Calculated properties

CaLu₂O₄ in Pnma
functional: an estimate of Ce³⁺'s light (PBEsol ΔSCF and a learned potential's force constants)
estimated Stokes shift of Ce³⁺: 0.44 eV
estimated width of each of Ce³⁺'s two emission bands at 300 K: 262 meV

TiSn₂O₄ in P4₂/mbc
functional: r2SCAN+rVV10
energy of formation: -2.27 eV/atom

Hf₃Zr₃Si₃P₂Se in Cmcm
functional: r²SCAN
computed band gap: 0.00 eV

Lu₃Cu₂ZnN in Fd-3m
functional: r²SCAN
net moment: 0.00 μB/atom